Ag1 Mg2 Y1, slab model of the (110) surface, around 7 angstroms thick, outermost magnesium swapped out for mercury by r2SCAN meta-GGA => density of states within about 0.2 eV of the Fermi energy 0.672 states/eV per atom
Bi2 Mg1 O6 (space group P4$_2$/mnm, No. 136), Ni$_\text{Bi}$ center, 1 out of 8 by HSE06 hybrid DFT => calculated largest eigenvalue gap in the neighborhood of the Fermi level 0.572 eV, calculated energy gap between occupied and unoccupied states 0.572 eV, total spin moment per cell 1 Bohr magnetons, maximum site-projected spin moment 0.214 Bohr magnetons; vs expt.: undoped Bi2 Mg1 O6 (trirutile, P42/mnm): band gap = 1.66 eV (powder, UV-Vis diffuse reflectance)